Simulation summary

r2SCAN+rVV10 predicts that Te2S3 (space group P1, No. 1) has a density of 3.93 g/cm³, an energy above competing phases of 28 meV/atom and a cohesive energy of 2.82 eV/atom.
r2SCAN meta-GGA gives Ca2SmMgN3 (space group P4/mmm) (remark: 4f moments left out) a net magnetic moment of 0.00 μB/atom.
r2SCAN+rVV10 gives Cs10Nb2Pb5Sn4S8 (space group Cm) a net magnetic moment of 0.00 μB/atom.
r2SCAN meta-GGA predicts that MgAl2TiO6 (space group P21) has a formation energy of -3.25 eV/atom.
HSE06 hybrid DFT predicts that chalcopyrite CdSiAs2 has a computed least direct gap of 1.43 eV, a density of 5.03 g/cm³ and an energy above competing phases of -42 meV/atom. As measured, it has a band gap of 1.6 eV (chalcopyrite, 298 K) and a density of 5.12 g/cm³ (chalcopyrite, X-ray density, X-ray diffraction).
r2SCAN meta-GGA gives titanium cobalt carbide (Ti5CoC5) (space group P4/nmm, No. 129) a volume of 10.3 Å³/atom.
r2SCAN meta-GGA predicts that MAB phase Mn2AlB2 has a shear modulus of 140 GPa and a Young's modulus of 314 GPa. Experiment gives it a shear modulus of 102 GPa (with 9 to 12 vol% of impurity phases, at 300 K, by resonant ultrasound spectroscopy, on a polycrystal) and a Young's modulus of 243 GPa (with 9 to 12 vol% of impurity phases, at 300 K, by resonant ultrasound spectroscopy, on a polycrystal).
r2SCAN meta-GGA gives Co3C2 (space group P4/mbm) a largest atomic moment of 1.88 μB, a magnetisation of 1.33 T, a size of the spin polarisation at Fermi level of 84 % and a lead of parallel spins over the best other order of 38 meV per magnetic atom.
r2SCAN meta-GGA predicts that ScMg2Si2 (space group P63/mmc) has a density of 2.03 g/cm³, an energy above competing phases of 316 meV/atom, a cohesive energy of 3.51 eV/atom and a states at Fermi level of 0.09 per eV per atom.
r2SCAN+rVV10 predicts that hafnium zinc phosphide (HfZnP) (space group R-3m, No. 166) has a density of 8.81 g/cm³, an energy above competing phases of 306 meV/atom, a cohesive energy of 4.64 eV/atom and a states at Fermi level of 0.18 per eV per atom.
r2SCAN meta-GGA predicts that SrNdCrRuO6 (space group P21, No. 4) (remark: 4f moments left out) has a lead of parallel spins over the best other order of -58 meV per magnetic atom.
r2SCAN+rVV10 predicts that cesium tantalum sulfide (CsTaS3) (space group Cmc21, No. 36) has a net magnetic moment of 0.00 μB/atom.
r2SCAN+rVV10 gives lanthanum yttrium nickel sulfide (LaYNiS5) (space group Cc, No. 9) a net magnetic moment of 0.00 μB/atom.
r2SCAN meta-GGA gives cesium praseodymium nitride (Cs3PrN2) (space group Cmcm, No. 63) (remark: 4f moments left out; the magnetic order is undecided) a largest atomic moment of 0.15 μB, a magnetisation of 0.02 T and a size of the spin polarisation at Fermi level of 40 %.
r2SCAN meta-GGA predicts that ordered Ba0.6Ca0.4O (space group P4, No. 75) has a net magnetic moment of 0.00 μB/atom.
r2SCAN meta-GGA predicts that barium tin nitride (Ba3Sn3N4) (space group I4mm, No. 107) has a largest atomic moment of 0.16 μB, a magnetisation of 0.00 T, a size of the spin polarisation at Fermi level of 0.00 % and a lead of parallel spins over the best other order of -7 meV per magnetic atom.
r2SCAN meta-GGA gives SrRu2SiBi2 (space group P21/m, No. 11) a volume of 23.7 Å³/atom.
r2SCAN meta-GGA gives the Hf-Fe-Cu compound HfFeCu2 (space group R3m, No. 160) a density of 10.88 g/cm³, an energy above competing phases of 80 meV/atom, a cohesive energy of 4.82 eV/atom and a states at Fermi level of 0.63 per eV per atom.
r2SCAN meta-GGA predicts that cobalt silicide (CoSi) (space group P21/c, No. 14) has a volume of 10.5 Å³/atom.
r2SCAN meta-GGA predicts that Ca4HfAs4 (space group Cm) has a volume of 26.1 Å³/atom.
r2SCAN+U gives sodium manganese oxide (NaMnO2) (space group P21/c, No. 14) a formation energy of -2.02 eV/atom.
r2SCAN+U gives Ti2Ge2O5 (space group C2/m) a formation energy of -2.28 eV/atom.
r2SCAN meta-GGA predicts that BiOsO4 (space group P-1) has a volume of 12.9 Å³/atom.
r2SCAN meta-GGA predicts that Ag2Mg2SiO5 (space group Ama2, No. 40) has a formation energy of -2.18 eV/atom.
the RPA on formation and cohesion (on r2SCAN's orbitals) predicts that the Ta-Rh-Cu compound TaRhCu (space group Pnma, No. 62) has a formation energy by the RPA of -0.31 eV per atom and a cohesive energy by the RPA of 5.97 eV per atom.
r2SCAN+rVV10 gives manganese ruthenium gallium antimonide (Mn3RuGaSb5) (space group P63mc, No. 186) a volume of 22.4 Å³/atom.
r2SCAN+rVV10 gives scandium gallium antimonide (ScGaSb2) (space group Pmn21, No. 31) a volume of 26.9 Å³/atom.
r2SCAN meta-GGA predicts that magnesium manganese vanadium oxide (MgMnVO3) (space group P3m1, No. 156) has a density of 4.95 g/cm³, an energy above competing phases of 87 meV/atom and a cohesive energy of 5.37 eV/atom.
r2SCAN meta-GGA predicts that dysprosium iron silicide (DyFe4Si2) (space group Pnnm, No. 58) (remark: 4f moments left out) has a net magnetic moment of 1.31 μB/atom.
the relaxation of a second structure type (r2SCAN) predicts that zinc-blende CoO (space group F-43m) has a computed change of the functional's gap to the rock-salt form of 0.21 eV and a change of volume to the rock-salt form of -17.0 %.
r2SCAN+DMFT at 600 K with a fixed double counting predicts that LuCo2Zn4 (space group I4/mmm) (double counting: fixed, bands: r2scan, kelvin: 600) has a magnetic ions' share of the states at the poorer edge of the gap by DMFT, taken as 0 if there is no gap or a wide band sets it of 0.00 %.
r2SCAN+rVV10 gives bismuth aluminum oxide (BiAl3O6) (space group C2/m, No. 12) a net magnetic moment of 0.00 μB/atom.